Simulation summary

compound; symmetry; case; functional; remark; result; measured
trigonal Cd1 S5 Se1 Zn5; P3m1; -; PBEsol+D3(BJ); doubtful: it includes the strain energy of another functional's geometry; heat of formation -0.8 eV atom⁻¹; -
CaMn2Pb2; I4/mmm; spins alternating (110) planes; WC; -; calculated Eg 0.0 eV; -
tetragonal Bi2 Pt1; I4/mmm; -; optB88-vdW; -; cell volume per atom 27 Å³ per atom; Bi2 Pt1 (Pa-3): volume 25.09 Å³/atom (diffraction)
monoclinic Cr1 Mo1 O6; Pm; -; PBE+D3(BJ); -; average nearest-neighbor distance at the 4-coordinate Mo site 1.795 angstrom; -